| Formula | Space group | Case | Method | Volume [Å³ per atom] | experiment |
|---|---|---|---|---|---|
| Y2AlN3 | Immm | - | SevenNet-l3i5 (machine-learned potential) | 12.9 | - |
| Au2CuIn | Pmmm | - | r²SCAN | 17.0 | - |
| CdZnS2 | P3m1 | - | PBEsol | 21.8 | - |
| InGaAl2P4 | Pm | 1 + 1 superlattice | PBE+D3 | 21.9 | - |
| Pd (palladium) | - | - | PBE | 15.3 | volume 14.75 Å³/atom (diffraction) |
| Li2Al3Ag3 | Pmmm | 1 + 1 superlattice | PBEsol | 15.5 | - |
| rock-salt BaSe | Fm-3m | - | CHGNet 0.3.0 (machine-learned potential) | 36.8 | volume 35.94 Å³/atom (diffraction) |
| Y2AlGaN4 | P3m1 | 1 + 1 superlattice | PET-MAD-S 1.6 (machine-learned potential) | 14.6 | - |
| Sr2SeS | P4/mmm | 1 + 1 superlattice | PBE | 29.6 | - |
| Ag2O (silver(I) oxide) | Fm-3m | - | MACE-MPA-0 (machine-learned potential) | 15.9 | Ag2O (Pn-3m): volume 17.50 Å³/atom (diffraction) |
| HfWN2 | P-6m2 | - | PBE | 11.0 | - |
| MoWS3Se | P3m1 | 2 + 2 superlattice | PET-OMat-S+D3(BJ) (machine-learned potential) | 18.1 | - |
| Cs2WBr3Cl3 | R-3m | 2 + 2 superlattice | MACE-MPA-0 (machine-learned potential) | 36.0 | - |
| TiPtGe2 | Pmn21 | - | LAK | 17.2 | - |
| MnP-type PdSi | Pnma | - | PET-OMAD-S (machine-learned potential) | 14.5 | volume 14.65 Å³/atom (diffraction) |
| Ti2PdPtGeSi | P-4m2 | 2 + 2 superlattice | revTPSS | 16.9 | - |